Calculated properties

Calculations on vulcanite (CuTe) in Pmmn with PW91 (remark: doubtful: it includes the strain energy of another functional's geometry) yield a heat of formation of -0.03 eV/atom. As measured, CuTe (Pmmn) has a formation enthalpy of -23.5 kJ/mol, or -0.122 eV per atom (give or take 0.016, at 298 K, from the electromotive force of cells).
Calculations on trigonal HfTaNb2N4 in No. 156 with PET-MAD-S 1.6 (machine-learned potential) yield a heat of formation of -1.48 eV/atom.
With DFT (LDA), we obtain for hexagonal ordered W0.5Mo0.5Te2 in No. 187 a heat of formation of -0.22 eV/atom.
With DFT-PBE, we obtain for trigonal PdAuSn2 in No. 164 (remark: doubtful: it includes the strain energy of another functional's geometry) a heat of formation of -0.25 eV/atom.